Task: estimate the DFT-LDA result for delta-Ni$_{3}$Nb.
Answer: DOS within ~0.2 eV of E$_{F}$ 0.649 states/eV per atom

Task: estimate the r²SCAN result for SnPb$_{7}$S$_{6}$Se$_{2}$ [P2/m] (+3% equibiaxial strain in (100), other strain components zero).
Answer: strain energy 18.99 meV per atom and ⟨σ$_{∥}$⟩ (tension positive) 3.536 GPa

Q: What does PET-OMAD-S (machine-learned potential) give for WHf$_{3}$N$_{6}$ [Cmc2$_{1}$]?
A: The Hill shear modulus is 75.10 GPa, the aggregate Young's modulus Y (VRH) is 199.6 GPa, the Poisson's ratio (Voigt–Reuss–Hill average) is 0.329, the polycrystalline longitudinal elastic wave velocity v$_{l}$ is 5.134 km s⁻¹, the isotropic aggregate V$_{S}$ is 2.593 km s⁻¹ and the θ$_{D}$ from the mean sound velocity is 378.6 K.

Q: What does HSE12s give for ordered MgSn$_{0.5}$Ge$_{0.5}$S$_{3}$ [R3]?
A: The theoretical direct gap E$_{g}$,dir is 2.321 eV.

Task: estimate the PBEsol+SOC result for MnCo [P3m1] ((10$\bar{1}$0) biaxial strain, ε = +2.4%).
Answer: net magnetization 0.7 μ_B/atom

Task: estimate the r²SCAN result for NbTaO$_{5}$ [Pm] ((001) biaxial strain, ε = +0.8%).
Answer: V/N 14 Å³/atom

Q: What does HSE06+D3 give for C$_{2}$H$_{6}$O$_{6}$ [P2$_{1}$/c] (at p = 3 GPa)?
A: The V/N is 7 Å³/atom.
In experiments on C2H6O6 (P21/c) at ambient pressure, the volume is 8.74 Å³/atom (100 K, diffraction).

Q: What does HSE06+D3(BJ) give for Sn$_{3}$S$_{2}$Te$_{4}$ [P3m1] (+4.5% axial strain along [11$\bar{2}$0] at fixed cross-section)?
A: The theoretical electronic band gap is 0.0 eV.

Task: estimate the BLYP result for NbV$_{2}$CrN$_{4}$ [C2/m].
Answer: net magnetization 0.3 μ_B/atom

Q: What does r²SCAN give for InPd$_{4}$Ni [Cmmm] (at p = 3 GPa)?
A: The net magnetization is 0.2 μ_B/atom.

Task: estimate the GGA-PBEsol result for In4ZrTe4 [P-1].
Answer: longest In bond length in the first coordination shell 3.843 angstrom

Q: What does DFT-LDA give for Li$_{6}$PO$_{5}$I [F$\bar{4}$3m]?
A: The V/N is 11 Å³/atom.

Q: What does PET-OMAD-S (machine-learned potential) give for AuAgK$_{8}$Br$_{6}$ [Immm]?
A: The min. optical phonon freq. at Γ (imag. as negative) is 27.40 cm⁻¹.

Q: What does LAK give for Cu$_{6}$NbTi$_{2}$ [P6/mmm]?
A: The DOS within ~0.2 eV of E$_{F}$ is 0.482 states/eV per atom.

Q: What does rVV10 give for PdMn [P4/mmm] (at p = 3 GPa) (remark: not the ground state)?
A: The net magnetization is 2.2 μ_B/atom.

Q: What does r²SCAN give for GaAlAs2 [P3m1]?
A: The V/N is 23 Å³/atom.